ordered AlAs₀.₅Sb₀.₅ (R3m), -0.75% equibiaxial strain in (0001) / PBEsol / computed bandgap 0.53 eV
Cd₃Zn₃C₂S₂ (Cmm2) / LDA / computed bandgap 0.00 eV
PdPt₂ (P-3m1) / WC / computed bandgap 0.00 eV
LaAgO₃ (Pm-3m) / PBE (remark: doubtful: it includes the strain energy of another functional's geometry) / relative total energy (R-3c phase taken as zero) 186.0 meV/atom
FePtPdNi (P2/m) / r2SCAN+rVV10 / near-Fermi-level density of states (DOS, window half-width ≈ 0.2 eV) 0.810 states/eV per atom / mean Fermi speed 3.521 10⁵ m/s / DOS spin polarization near E_F -62.55 % / maximum local spin moment 3.305 Bohr magnetons
HfTi3 (Imm2), +2.4% uniaxial strain along [100] / PBE / near-Fermi-level density of states (DOS, window half-width ≈ 0.2 eV) 1.107 states/eV per atom / mean Fermi speed 2.580 10⁵ m/s
L12 Fe₃Ni, ε = +1% along [001], all other strain components zero / PBEsol / near-Fermi-level density of states (DOS, window half-width ≈ 0.2 eV) 1.410 states/eV per atom / mean Fermi speed 2.597 10⁵ m/s / DOS spin polarization near E_F 12.09 % / maximum local spin moment 1.876 Bohr magnetons / strain energy E_s 0.677 meV/atom / σ_uniaxial (tensile > 0) 2.340 GPa
LiScF₄ (R-3m), at 2.5 GPa / PET-OMat-S (machine-learned potential) / cell volume per atom 11.1 Å³/atom
TiW2MoS8 (P3m1), -1.5% uniaxial strain along [11-20] / GFN1-xTB (tight binding) / cell volume per atom 16.9 Å³/atom
Na₆O₂BrI (P4/mmm), +0.5% equibiaxial strain in (100) / PBE+D4 / hole eff. mass (directional harmonic avg.) 1.363 m_e
AuGaSTe (Aem2) / MS2 / near-Fermi-level density of states (DOS, window half-width ≈ 0.4 eV) 0.117 states/eV per atom
Cs2SnBrClI4 (I4mm), +1.5% biaxial strain in the (001) plane / PET-OMat-S+D3(BJ) (machine-learned potential) / cell volume per atom 41.7 Å³/atom
MgSc₂C₂ (P-6m2), +1% equibiaxial strain in (0001) / AM05 / lowest optical phonon frequency at Γ (imaginary shown as negative) 107.1 cm-1
Sc₂InAlN₄ (C2/m), uniaxial strain ε = +1.6% along [100] / PET-OMat-S (machine-learned potential) / lowest optical phonon frequency at Γ (imaginary shown as negative) 132.8 cm-1
ScGe₂SbSe₅ (P3m1) / rev-vdW-DF2 (remark: doubtful) / electron band mass 0.57 m_e
NiPt (P-6m2) / LDA / E_f 0.01 eV atom⁻¹; vs expt.: NiPt (P4/mmm): formation enthalpy -19 kJ/mol (298 K, calorimetry)
In₂GaAs₃ (I-4m2) / revPBE+D3 / E_f -0.30 eV atom⁻¹
Hf₄Al₂CN (P-3m1) / PW91 (remark: doubtful: it includes the strain energy of another functional's geometry) / E_f -0.93 eV atom⁻¹
GeTe, freestanding sheet, isotropic in-plane strain of -1% / PBE / computed min. direct gap 0.615 eV
Mn3Co3GaPb (P4mm) / SevenNet-l3i5 (machine-learned potential) (remark: without LO-TO splitting) / top zone-centre optical mode 276 cm-1
Pt₂CuAl₂ (P3m1) / MACE-MPA-0 (machine-learned potential) / C44 33.91 GPa / isotropic Poisson ratio (VRH) 0.367 / longitudinal acoustic velocity (polycrystalline average) 4.390 km/s / polycrystalline transverse sound velocity 2.013 km/s / Debye temperature (elastic) 267.7 K
KLaHf₂O₆ (Amm2) / SevenNet-0+D3(BJ) (machine-learned potential) (remark: without LO-TO splitting) / top zone-centre optical mode 766 cm-1
Li₂TiWO₆ (P4/m) / WC / electron band mass 0.48 m_e
Ca₃ZnO₄ (Imm2) / PBE / E_f -2.47 eV atom⁻¹